crystal	symmetry	case	method	remark	result	lab value
MnP-type MoAs	Pnma, no. 62	uniaxial ε_[010] = +1.5%, ε⊥ = 0	DFT-HSE06	-	theoretical band gap 0.00 eV	-
Fe4As3PSe4	P-1	P-1 order with 50% unlike pairs	SCAN+rVV10	-	theoretical band gap 0.66 eV	-
Sb₄O₃	R3̄m, no. 166	-	DFT-HSE06	-	theoretical band gap 0.00 eV	-
TiPtSe₄	P2/m, no. 10	keeping the TiPtS₄ lattice	vdW-DF-C09	-	theoretical band gap 0.00 eV	-
TaN	P-62m	+2% uniaxial strain along [1-100]	DFT-HSE06	doubtful: the average over energy may be far from the value at the Fermi level itself, and can even change the other way	density of states within about 0.2 eV of the Fermi level 0.066 states/eV per atom	-
YSiO	R3̄m, no. 166	-	GW (G0W0 from r2SCAN)	-	onset of strong absorption (10 per μm) 2.321 eV; reflectance at 589 nm 31.86 %; refractive index at 589 nm 3.585; extinction coefficient at 589 nm 0.152; refractive index at 193 nm 1.465; extinction coefficient at 193 nm 1.601	-
MnInAsSe	R3m, no. 160	-	DFT-r2SCAN	not the ground state	elastic Debye temperature 230.5 K	-
CoRuP₂	P2₁/m, no. 11	-	MACE-MPA-0 (machine-learned potential)	-	shear modulus (Hill average) 72.11 GPa; Young's modulus (Hill average) 190.1 GPa; Poisson's ratio (Hill average) 0.318; longitudinal speed of sound in a polycrystal 6.098 km/s; transverse speed of sound in a polycrystal 3.148 km/s; elastic Debye temperature 450.2 K	-
Sc₄SnAsTe₂	P2/m, no. 10	-	DFT-HSE06	-	volume 24.1 Å³/atom	-
AgHg₂GaTe₄	I4̄2m, no. 121	-2.25% equibiaxial strain in (001), other strain components zero	DFT-r2SCAN	-	theoretical smallest direct gap 0.243 eV	-
C₇H₆ClNO₄S	P1̄, no. 2	-1.5% uniaxial strain parallel to [001]	r2SCAN+D3(BJ)	-	volume 10.7 Å³/atom	unstrained C7H6ClNO4S (P-1): volume 11.39 Å³/atom (298 K, diffraction)
Mo₂SnB	R3m, no. 160	-	DFT-r2SCAN	-	theoretical band gap 0.00 eV	-
Au₆Cd	R3̄, no. 148	keeping the Au₆Ga lattice	HISS	-	theoretical band gap 0.00 eV	-
C₆H₉N₃S₂	P2₁, no. 4	-	HSE12s	-	mean electron effective mass 1.67 m_e	-
CoNiPd2	P-6m2	-	SevenNet-l3i5 (machine-learned potential)	-	lowest optical phonon at the zone centre (negative if imaginary) 39.34 cm⁻¹	-
Ag₃TeSe₄	C2/m, no. 12	-	mBEEF	doubtful: it includes the strain energy of another functional's geometry	energy relative to the C2/m order with 42% unlike pairs 0.029 meV/atom	-
ZrMn₆GaPb₅	P6̄m2, no. 187	keeping the ZrMn₆GaGe₅ lattice	DFT-HSE06	-	theoretical band gap 0.00 eV	-
ferroelectric LiTaO3	R3c	-	DFT-PBEsol	-	static dielectric constant 40.5	static permittivity 47 (LiNbO3 type, single crystal, at 1 kHz)
NbPdSi	Pnma	-	DFT-r2SCAN	-	longest distance from Pd to its first shell of neighbours 2.499 Å	-
LaTeO	Cmce	-	AM05	doubtful: it includes the strain energy of another functional's geometry	formation energy -2.34 eV/atom	-
Ta₇Ru	I4/mmm, no. 139	-	DFT-PBEsol	-	volume 17.0 Å³/atom	-
RbGdTe2	R-3m	on the lattice of RbCeTe2	DFT-PBEsol	-	largest spin moment on one atom 6.765 μB	-
Sn₄Pb	P3̄m1, no. 164	-	WC	-	volume 28.1 Å³/atom	-
ScPt2Cd	P4/mmm	-	sX-LDA	-	theoretical band gap 0.00 eV	-